DFT results

Q: What does PBE give for CuRh2S4 (space group I41/amd) (remark: doubtful)?
A: The density of states within about 0.4 eV of the Fermi level is 0.481 states/eV per atom.

Q: What does r2SCAN give for a (001)-oriented surface of stranskiite (CuZn2As2O8) (12.6 Å thick)?
A: The surface energy is 0.38 J/m2.

Task: estimate the r2SCAN result for N substituting for O (6-fold site) in BaTiO3 (space group Cmm2) (under +2.4% of biaxial strain in the (110) plane, 1 in 18).
Answer: net spin moment of the cell 1 μB and largest spin moment on one atom 0.625 μB

In the lab, undoped CsNbWO6 (alloy, Fd-3m) shows a band gap of 3.5 eV (diffuse reflectance).
Q: What does PBE0 give for a neutral missing W atom in CsNbWO6 (space group Imma) (36-site supercell)?
A: The calculated widest gap near the Fermi level is 1.994 eV, the calculated gap between filled and empty levels is 1.078 eV, the net spin moment of the cell is 6 μB and the largest spin moment on one atom is 0.751 μB.

Q: What does rVV10 give for an atomically thin sheet of ordered W0.5Mo0.5O3 (space group Amm2) (2-layer)?
A: The calculated band gap is 0.00 eV.

Q: What does PET-MAD-S 1.6 (machine-learned potential) give for a neutral Pt-on-Si antisite (next to 6 Ni, 1 Pt and 6 Si) in PtNi3Si4 (space group R3) (32-atom supercell, elemental reference states)?
A: The formation energy is -1.43 eV.

Task: estimate the revPBE+D3 result for a (11-20)-oriented surface of NaAuSe (space group P63/mmc) (6.6 Å thick).
Answer: calculated smallest direct gap 1.519 eV

Q: What does PBE give for NiPdSi (space group F-43m)?
A: The volume is 14.2 Å³/atom.

Task: estimate the PBE+D3(BJ) result for an atomically thin sheet of BiSbSe2Te (space group R3m) (1 ML).
Answer: electron affinity 4.67 eV

Q: What does WC give for a (110)-oriented surface of tetrataenite (NiFe) (10.5 Å thick) (remark: doubtful)?
A: The spin polarisation near the Fermi level is -56.23 %.

Q: What does revTPSS give for an atomically thin sheet of ordered B2CSe0.5S0.5 (remark: doubtful)?
A: The electron affinity is 3.28 eV.

Task: estimate the PBEsol result for a (11-20)-oriented surface of AgAuSSe (space group R3m) (6.0 Å thick) (remark: doubtful: it includes the strain energy of another functional's geometry).
Answer: surface energy 0.15 J/m2

Task: estimate the PBEsol result for TiCoSi (space group P31m).
Answer: lattice constant a 5.955 Å and lattice constant c 3.682 Å

In experiments on SiO2 (amorphous), the mean surface energy is 0.259 J/m² (296 K, surface enthalpy, dried precipitated silica gel, heat of solution calorimetry).
Q: What does MACE-MPA-0+D3(BJ) (machine-learned potential) give for a (001)-oriented surface of alpha-cristobalite silicon dioxide (21.1 Å thick)?
A: The surface energy is 2.08 J/m2.

Task: estimate the r2SCAN result for Pt substituting for Co in hcp Co (space group P63/mmc) (1 in 36).
Answer: density of states within about 0.4 eV of the Fermi level 0.797 states/eV per atom, spin polarisation near the Fermi level -66.18 %, net spin moment of the cell 60.01 μB and largest spin moment on one atom 1.860 μB

Q: What does LDA give for Ga4Al2N5P (space group P3m1)?
A: The density of states within about 0.4 eV of the Fermi level is 0.059 states/eV per atom.

Q: What does PBE give for the (010) surface of Ga2AlN3 (space group Imm2) (4.7 Å film)?
A: The electron affinity is 4.01 eV.

Measurements on AlN (P63mc) find a volume of 10.43 Å³/atom (diffraction).
Q: What does MEAM (force field) give for aluminum nitride (AlN)?
A: The volume is 10.4 Å³/atom.

Task: estimate the GFN1-xTB (tight binding) result for As substituting for Se in NbMoS2Se2 (space group P-6m2) (1 in 8).
Answer: density of states within about 0.4 eV of the Fermi level 0.618 states/eV per atom

Q: What does B3LYP give for O substituting for N (site 2 of 4) in alpha-Si3N4 (space group P31c) (1 in 16) (remark: doubtful)?
A: The net spin moment of the cell is 0.000 μB and the largest spin moment on one atom is 0.000 μB.

Q: What does MACE-MPA-0 (machine-learned potential) give for a neutral K vacancy (site 2 of 2) in K3Ta2NbO9 (space group P4/mmm) (30-atom cell, from the pure elements)?
A: The formation energy is 3.57 eV.

Task: estimate the SCAN result for a neutral missing N atom in zirconium mononitride (ZrN) (space group P63/mmc) (36-site supercell).
Answer: density of states within about 0.4 eV of the Fermi level 0.280 states/eV per atom

Q: What does PBE give for In2GaAs2Sb (space group P3m1)?
A: The volume is 29.9 Å³/atom.

Q: What does LDA give for a (100)-oriented surface of YAg2 (space group I4/mmm) (9.1 Å thick)?
A: The surface energy is 1.59 J/m2.

Q: What does LDA give for CoAgSb2 (space group P-3m1) (remark: without LO-TO splitting)?
A: The highest zone-center phonon is 213 cm-1.

Task: estimate the r2SCANh result for substitutional N on the O site (site 3 of 6) in Mg2CdZn3O6 (space group P3m1) (on 1 of 18 sublattice sites) (remark: doubtful).
Answer: calculated widest gap near the Fermi level 1.005 eV

Q: What does LDA+SOC give for an atomically thin sheet of GeSb2Se4 (space group R3m) (1 ML) (remark: doubtful)?
A: The work function is 5.76 eV.

Q: What does PBEsol give for a (11-20)-oriented surface of GaAlSbBi (space group R3m) (4.5 Å thick) (remark: doubtful: it includes the strain energy of another functional's geometry)?
A: The surface energy is 0.43 J/m2.

Q: What does PBEsol give for a neutral Zn vacancy in zinc-blende ZnS (space group F-43m) (32-atom cell) (remark: doubtful: the moment doesn't fit the electron count, so bands are partly filled on this k-mesh)?
A: The net spin moment of the cell is 0.876 μB and the largest spin moment on one atom is 0.084 μB.

In experiments on In0.5Ga0.5As (alloy), the band gap is 0.8 eV (polycrystal, 100 K, direct, n = 5e16 to 2.5e18 cm-3, photoconductivity).
Task: estimate the HSE06 result for a neutral In-on-Ga antisite in ordered In0.5Ga0.5As (space group P3m1) (36-site supercell).
Answer: calculated widest gap near the Fermi level 0.632 eV and calculated gap between filled and empty levels 0.632 eV

Experimentally, Cd0.5Zn0.5S0.5Se0.5 (wurtzite, P63mc) has a band gap of 2.43 eV (film, 300 K, optical transmission).
Q: What does rVV10 give for a neutral S-on-Se antisite in ordered Cd0.5Zn0.5S0.5Se0.5 (space group P3m1) (biaxially strained by +1% in the (0001) plane (ordered-cell indices), supercell of 36 atoms)?
A: The calculated widest gap near the Fermi level is 0.833 eV and the calculated gap between filled and empty levels is 0.833 eV.

Q: What does LDA give for LaSiGeNbO8 (space group I-4m2)?
A: The volume is 11.9 Å³/atom.